First-principles data

- Sm2AlGe2 (No. 71): PET-OMat, Reuss's bound at 300 K, on a structure that the potential relaxed and DFT didn't Reuss-averaged bulk modulus B_R at 300 K (ML potential) 68.5 GPa
- SrRhPdH3 (I4mm): PBEsol total magnetic moment per atom 0.00 μB per atom
- Ho9Ti6TaO28 (No. 1): HSE06 (remark: 4f levels left out) theoretical bandgap 4.79 eV
- ε-ZrH2 (No. 139): r2SCAN theoretical bandgap 0.00 eV
- BiCl3 (No. 71): r2SCAN+rVV10 total magnetic moment per atom 0.00 μB per atom
- ThSe (No. 225): r2SCAN+rVV10 atomic volume 26.0 A^3/atom; vs measured: volume = 25.19 Å³/atom (diffraction)
- Tl2O (R-3m): derived from a calculation of effective masses (r2SCAN on HSE06+D3's structure, without spin-orbit coupling) avg. in-plane m_h* from r2SCAN 0.92 m₀
- PdAsS (No. 29): PBEsol ΔE_f -0.41 eV per atom
- KScO2 (No. 166), gap: G0W0: the Bethe-Salpeter equation (on r2SCAN's bands) S_1 exciton binding energy (BSE) 0.917 eV, energy separation from S_1 to the first bright excitonic state 0.000 meV, energy difference ΔE between the first non-dark singlet state and the lowest singlet state 0.000 meV, total oscillator strength f_tot of the first bright exciton 1.73 per nm³, lowest bright exciton oscillator strength for optimally polarised light 2.6 per nm³, energy of the lowest singlet exciton relative to the lowest triplet 176.5 meV
- CaPt2B (No. 180): r2SCAN solar absorptivity of a planar surface 44 %, −ε_1/ε_2 at 633 nm 0.00, R at 633 nm 54 %, visible light transmittance of a film 10 nm thick 25 %, polarization contrast in reflectance at 633 nm 9 points
- alpha-BiI: r2SCAN+rVV10 electron effective mass for density of states calculations 0.45 m₀, smallest principal value of the conduction-band effective mass tensor 0.11 m₀, heaviest principal electron mass 6.39 m₀, vertical energy gap from the conduction band edge to the next band up 0.13 eV, hole DOS mass 0.93 m₀, lowest hole effective mass in any crystal direction 0.47 m₀
- Ba2Ga2Se (No. 166): r2SCAN+rVV10 ρ 5.23 g cm⁻³, decomposition energy (negative if stable) 22 meV/atom, cohesive energy (E_coh) 3.93 eV per atom, total density of states (TDOS) at E_F 0.32 per eV per atom
- NbTe2 (P63/mmc): r2SCAN ΔE_f -0.55 eV per atom
- Be3As2 (Pmma): r2SCAN total magnetic moment per atom 0.00 μB per atom
- YHTe (No. 187), temperature: 300, bands: hse06, carriers: electrons, doping: 19: AMSET (r2SCAN's bands fitted to HSE06's, with spin-orbit coupling) AMSET-calculated n-type mobility at 300 K along the axis with the second-highest mobility 123 cm2/V·s, relative contribution of polar optical phonons to electron scattering in the pure crystal at 300 K 92 %, electron POP scattering rate at 300 K (undoped crystal) 27.5 per ps, electron conductivity σ_n at 300 K (10¹⁹ electrons/cm³, AMSET) 184 S/cm, thermoelectric power from AMSET for 10¹⁹ electrons/cm³ at 300 K -313 μV K⁻¹
- Cs2SCl5 (No. 123): HSE06 theoretical minimum direct band gap 1.69 eV